Computed values

As measured, Si3N4 (amorphous) has a band gap of 5.0 eV (298 K).
Q: What does r2SCAN give for willemite-II Si3N4 (space group I-43d)?
A: The theoretical Eg is 4.70 eV.

Q: What does LDA give for γ-SnF2 (space group P41212)?
A: The theoretical Eg is 3.07 eV.

Q: What does PBEsol give for Y4InN5 (space group Immm)?
A: The theoretical Eg is 0.66 eV.

Task: estimate the HSE06 result for Cd4S3Se (space group Amm2) (+3% strain applied along the [010] axis).
Answer: theoretical Eg 1.75 eV

In experiments on AlN (phase not stated), the band gap is 6.2 eV (298 K, second group's measurement, ±0.1 eV, optical absorption).
Task: estimate the r²SCANh result for AlN (space group Fm-3m).
Answer: theoretical Eg 6.14 eV

Q: What does PBE give for Sc2SSe2 (space group P-6m2)?
A: The theoretical Eg is 0.16 eV.

Task: estimate the PBE result for YFe3AlSi (space group P63/mmc).
Answer: theoretical Eg 0.00 eV

Task: estimate the SCAN result for CuAu-ordered GaAlAs2 (space group P-4m2) (+2% (001) biaxial strain).
Answer: theoretical Eg 1.14 eV

Q: What does PBE give for GaAlN2 (space group Pm)?
A: The theoretical Eg is 1.80 eV.

As measured, NiMnSb (C1_b half-Heusler, F-43m) at ambient pressure has a band gap of 0 eV (metallic, no gap).
Q: What does PBE give for half-Heusler NiMnSb (space group F-43m) (at 20 GPa)?
A: The theoretical Eg is 0.00 eV.

Measurements on In0.5Ga1.5O3 (alloy, monoclinic beta-Ga2O3 type (dominant), C2/m) find a band gap of 4.55 eV (film).
Q: What does PBE+D3(BJ) give for InGa3O6 (space group Cm) (under 3 GPa pressure)?
A: The theoretical Eg is 1.90 eV.

In experiments on Al0.5In0.5N (alloy, wurtzite, P63mc), the optical gap is 2.56 eV (film, sputtered on sapphire, degenerate n-type 10^20-10^21 cm-3, Burstein-Moss shifted).
Task: estimate the LDA result for InAlN2 (space group P3m1) (+1% (10-10) biaxial strain).
Answer: theoretical Eg 1.02 eV

Q: What does HSE06@PBE give for In3Ga2AlP6 (space group P3m1) (-2.4% (0001) biaxial strain)?
A: The theoretical Eg is 1.69 eV.

Task: estimate the LAK result for PbSnNb2O6 (space group P4/mmm).
Answer: theoretical Eg 0.00 eV

Task: estimate the WC result for YOCl (space group P4/nmm).
Answer: theoretical Eg 4.74 eV

Task: estimate the PBEsol result for In2AlAs2Sb (space group P3m1) (under 1 GPa pressure).
Answer: theoretical Eg 0.00 eV

Q: What does AM05 give for La4BiSb (space group Fmm2)?
A: The theoretical Eg is 0.00 eV.

Q: What does r²SCAN+D3(BJ) give for LiCu3O2 (space group R-3m) (at 2.5 GPa)?
A: The theoretical Eg is 1.52 eV.

Measurements on Al0.5Ga1.5O3 (alloy, monoclinic beta, C2/m) find a band gap of 5.15 eV (film, XPS energy loss onset).
Task: estimate the PBE result for Ga3AlO6 (space group Cm) (-0.5% (100) biaxial strain).
Answer: theoretical Eg 2.45 eV

Task: estimate the B3LYP result for Sn3Si5 (space group Pm).
Answer: theoretical Eg 1.35 eV

Q: What does BLYP give for La2YLuO6 (space group P3m1) (P3m1 ordering, 20% unlike pairs)?
A: The theoretical Eg is 3.39 eV.

Q: What does vdW-DF-cx give for Cd3HgZn2Se6 (space group P3m1) ((0001)-plane biaxial strain: +1.5%, cell clamped out of plane) (remark: doubtful: the gap is so narrow that the bands may be crossed or inverted)?
A: The theoretical Eg is 0.05 eV.

Q: What does PBE+D2 give for Al2NP (space group R3m)?
A: The theoretical Eg is 0.00 eV.

Q: What does PBE give for SrCaTiO4 (space group I4mm) (-1% (001) biaxial strain)?
A: The theoretical Eg is 2.01 eV.

Experimentally, ZnSe (F-43m) has a band gap of 2.7 eV (p-type).
Task: estimate the PBEsol result for ZnSe (space group R3m).
Answer: theoretical Eg 1.25 eV

Experimentally, SnSe2 (phase not stated) has a band gap of 1.0 eV (single crystal, indirect, forbidden transitions, optical absorption).
Task: estimate the HSE06@PBE result for SnSe2 (space group I-42d).
Answer: theoretical Eg 2.08 eV

Task: estimate the PBE0@PBE result for LiNbS3 (space group R3c) (-3% biaxial strain in the (0001) plane).
Answer: theoretical Eg 2.29 eV

Q: What does LDA give for W3MoSe6Te2 (space group Pmm2) (+1% strain applied along the [001] axis)?
A: The theoretical Eg is 0.68 eV.

Q: What does HSE06 give for a 2D sheet of CdI2?
A: The theoretical Eg is 3.52 eV.

Q: What does rSCAN give for SiGe5N8 (space group Pm) (+3% (001) biaxial strain)?
A: The theoretical Eg is 2.13 eV.

Q: What does vdW-DF-C09 give for Ta2NbV3N6 (space group P-6)?
A: The theoretical Eg is 0.00 eV.

Task: estimate the WC result for GeBi2STe3 (space group Imm2).
Answer: theoretical Eg 0.00 eV